Simulation summary

| Compound | Symmetry | Case | Method | Result | measured |
|---|---|---|---|---|---|
| KAuCl4 | C2/c | - | DFT-r2SCAN | E_f -1.11 eV/atom | KAuCl4 (P21/c): formation enthalpy -609 kJ/mol, or -1.052 eV/atom (isoperibol solution calorimetry) |
| Ti2GaC | R3m | - | rVV10 | density of electronic states g(E) within roughly 0.2 eV on either side of the Fermi level 0.333 states/eV per atom; average v_F 4.273 10⁵ m/s | - |
| B2 MgY | Pm-3m | - | WC | density of electronic states g(E) within roughly 0.2 eV on either side of the Fermi level 1.308 states/eV per atom; average v_F 2.823 10⁵ m/s | - |
| C10H18Br2N4S2Sn | P-1 | - | TM | theoretical VBM–CBM gap 3.62 eV | - |
| InGa4AlSb6 | Pmm2 | - | DFT-r2SCAN | effective mass of electrons 0.03 m_0 | - |
| Al6MoO12 | R-3 | - | rMS-RPBEl | theoretical minimum direct energy gap 2.829 eV | - |
| Cu3AsS2Se2 | Fmm2 | +1.6% biaxial strain in the (100) plane | DFT-HSE06 | theoretical VBM–CBM gap 0.00 eV | - |
| Ba2CuO2F2 | I4/mmm | at 8 GPa | DFT-r2SCAN | relative change in volume ΔV/V_0 -7.303 % | - |